First-principles data

[hybrid DFT (HSE06)] Zn5Re2N8 (space group I-4m2): magnetic moment = 0.00 μB/atom
[a hybrid's calculation of manganese's light (HSE06 ΔSCF on r2SCAN+U's structure, scaled to measurement)] BaCa2Zn3Te2O12 (space group I4_1/acd, tetragonal): Mn²⁺ emission energy = 2.28 eV
[DFT (PBEsol)] Pd5PtTe4 (space group C2): cell volume per atom = 20.8 Å^3/atom
[DFT (r2SCAN)] (0001) Al2Mo3N6 surface (space group P6_322, hexagonal) (remark: may be polar): specific surface energy = 2.50 J m⁻²
[the study of a defect (r2SCAN+rVV10, against HSE06's band edges)] ZnP2Cl (space group P2_1/c, monoclinic), Si_P center: E_f(defect) at E_F = (E_V + E_C)/2 for the most favorable chemical potentials = 1.17 eV
[DFT (r2SCAN)] OsRh2Ir2Pt (space group P4mm): shear modulus G = 181 GPa, Young modulus = 458 GPa
[DFT (r2SCAN)] LaInTeO6 (space group P-31c, trigonal): bulk modulus = 133 GPa
[DFT (r2SCAN)] BiSbSiO5 (space group P2_1, monoclinic): shear modulus G = 14 GPa, Young modulus = 34 GPa
[r2SCAN+rVV10] BaO6 (space group Ccce, orthorhombic): formation energy per atom = -0.78 eV/atom
[DFT (r2SCAN)] RuO3 (space group P4_2/m, tetragonal): magnetic moment = 0.00 μB/atom
[DFT (r2SCAN)] NdGaN2 (space group I-42d), (102) surface: specific surface energy = 1.27 J m⁻²
[DFT (r2SCAN)] Mn2CoGe (space group Imm2, orthorhombic): largest atom-resolved magnetic moment = 3.51 μ_B, net magnetization = 0.00 T, magnitude of the spin polarization at the Fermi level = 0.00 %, energy of the lowest non-ferromagnetic order relative to the ferromagnetic state = -44 meV per magnetic atom; vs measured: Mn2CoGe (F-43m): saturation moment per atom 0.7475 μB (polycrystal, 5 K, SQUID)
[DFT (r2SCAN)] (0001) Co3Pt4 surface (space group R-3m, rhombohedral): specific surface energy = 1.02 J m⁻²
[DFT (r2SCAN)] Ag3Sn5P6 (space group I-43m): bulk modulus = 59 GPa
[r2SCAN+D3] YSb4I15 (space group P-1, triclinic): cell volume per atom = 42.0 Å^3/atom
[r2SCAN+rVV10] RbTi10O3N8 (space group R-3m, rhombohedral): bulk modulus = 244 GPa